First-principles data

GaPtLaSi (Cmcm)
functional: MACE-MPA-0 (machine-learned potential)
mean atomic volume: 20.9 A^3/atom

Al$_2$Co$_3$Ta (P4/mmm)
functional: DFT-LDA
mean atomic volume: 11.8 A^3/atom

YSn2 (Cmcm), +1.2% biaxial strain in the (001) plane
functional: DFT-LDA
mean atomic volume: 25.2 A^3/atom

ordered SnS$_{0.2}$Te$_{0.8}$ (R-3m), under 2 GPa pressure
functional: PET-OMat-S (machine-learned potential)
mean atomic volume: 29.7 A^3/atom

HgKH$_3$ (Pm-3m)
functional: PET-MAD-S 1.6 (machine-learned potential)
mean atomic volume: 13.3 A^3/atom

HSbTe2 (C2/m)
functional: rev-vdW-DF2
mean atomic volume: 28.1 A^3/atom

SnSbSe$_2$ (P2$_1$/m), -0.5% (001) biaxial strain
functional: DFT (PBEsol)
mean atomic volume: 26.3 A^3/atom

Fe$_2$ScYCGe$_2$ (Cm)
functional: PET-OMat-S (machine-learned potential)
mean atomic volume: 15.4 A^3/atom

CaCdPH (P63mc), +1% biaxial strain in the (0001) plane
functional: HSE06 hybrid DFT
mean atomic volume: 19.4 A^3/atom

Cr$_4$Mo$_2$NbZrC$_4$ (I4mm)
functional: HSE06 hybrid DFT
mean atomic volume: 11.3 A^3/atom

CS$_2$ (carbon disulfide) (Cmce)
functional: r2SCAN+rVV10
mean atomic volume: 25.1 A^3/atom

C$_3$H$_9$In (P4$_2$/n)
functional: PET-OMat-S+D3(BJ) (machine-learned potential)
mean atomic volume: 9.8 A^3/atom
lab value: volume = 10.27 Å³/atom (100 K, diffraction)

GeIn$_2$S$_4$ (I-4m2)
functional: PET-OMAD-S (machine-learned potential)
mean atomic volume: 21.1 A^3/atom

C$_6$H$_6$N$_2$O$_2$Te (P-1)
functional: MACE-MPA-0+D3(BJ) (machine-learned potential)
mean atomic volume: 12.1 A^3/atom

AlCu$_2$RhSc$_4$ (R-3m)
functional: DFT (PBEsol)
mean atomic volume: 17.2 A^3/atom

SnZnY$_2$N$_4$ (Pm)
functional: DFT (PBEsol)
mean atomic volume: 15.5 A^3/atom

Sr3Sc2O7 (I4/mmm), +1.5% biaxial strain in the (001) plane
functional: r2SCAN meta-GGA
mean atomic volume: 14.9 A^3/atom

cubic Laves phase YCo2 (Fd-3m), +0.8% biaxial strain in the (111) plane
functional: MACE-MPA-0 (machine-learned potential)
mean atomic volume: 15.5 A^3/atom
lab value: unstrained YCo2 (Fd-3m): volume = 15.65 Å³/atom (diffraction)

GaAlBi2 (Pmm2), +3% biaxial strain in the (001) plane
functional: DFT (PBEsol)
mean atomic volume: 32.7 A^3/atom

Sc$_2$H$_2$ClBr$_3$ (P3m1)
functional: DFT-LDA
mean atomic volume: 17.1 A^3/atom

γ-nitrogen
functional: SCAN+rVV10
mean atomic volume: 18.1 A^3/atom

CoCsBr$_3$ (Pm-3m)
functional: r2SCAN meta-GGA
remark: not the ground state
mean atomic volume: 29.1 A^3/atom

tetragonal strontium titanate
functional: AM05
mean atomic volume: 11.9 A^3/atom
lab value: volume = 11.84 Å³/atom (diffraction)

rock salt yttrium nitride (Fm-3m), under uniaxial strain of +2% in the [001] direction
functional: DFT (PBEsol)
mean atomic volume: 14.5 A^3/atom
lab value: unstrained YN (Fm-3m): volume = 14.50 Å³/atom (diffraction)